Q: What does r²SCAN give for GaAlS3 (R32, no. 155)?
A: The volume is 17.7 Å3/atom.

Task: estimate the GGA-PBEsol result for TaPt2 (Immm, no. 71).
Answer: volume 15.6 Å3/atom
As measured, TaPt2 (Cmcm) has a volume of 15.90 Å³/atom (diffraction).

Task: estimate the TM result for Sc3Pt2Zn (P4/mmm, no. 123).
Answer: volume 17.7 Å3/atom

Task: estimate the GGA-PBEsol result for ScTa3Zr2 (P-62m, no. 189).
Answer: volume 19.8 Å3/atom

Q: What does SevenNet-0 (machine-learned potential) give for Mn2PtGe (P4/mmm) (-3.6% uniaxial strain along [100])?
A: The volume is 14.6 Å3/atom.

Task: estimate the rigid-ion Morse (force field) result for ZnGeO3 (Amm2) (+1% uniaxial strain along [010]).
Answer: volume 14.0 Å3/atom

Task: estimate the r²SCAN result for RbTlPb2Cl6 (R3, no. 146).
Answer: volume 34.2 Å3/atom

Task: estimate the GGA-PBEsol result for CdSiN2 (R-3m, no. 166).
Answer: volume 15.0 Å3/atom

Q: What does GGA-PBEsol give for LaScCu2O4 (P-3m1, no. 164)?
A: The volume is 15.3 Å3/atom.

Q: What does PET-MAD-S 1.6+D3(BJ) (machine-learned potential) give for IrTeBr (P3m1, no. 156)?
A: The volume is 25.4 Å3/atom.

Q: What does r²SCAN+SOC give for ZnAu (R-3m, no. 166) (2:2 superlattice)?
A: The volume is 16.0 Å3/atom.
Experimentally, ZnAu (Pm-3m) has a volume of 15.48 Å³/atom (diffraction).

Q: What does SG4 give for Hg2STe (P3m1, no. 156)?
A: The volume is 29.9 Å3/atom.

Task: estimate the GGA-PBEsol result for Hg6S2Te3Se (P1, no. 1).
Answer: volume 30.2 Å3/atom

Task: estimate the rVV10 result for selenium (C2/m, no. 12) (at p = 3 GPa).
Answer: volume 25.3 Å3/atom
As measured, Se (P21/c) at ambient pressure has a volume of 28.47 Å³/atom (173 K, diffraction).

Task: estimate the r²SCAN+D3(BJ) result for delta-titanium nitride ((001) in-plane biaxial strain of +1%).
Answer: volume 9.5 Å3/atom
Measurements on unstrained TiN (Fm-3m) find a volume of 9.49 Å³/atom (diffraction).

Q: What does WC give for VMoIrCu (Pmmm, no. 47)?
A: The volume is 13.4 Å3/atom.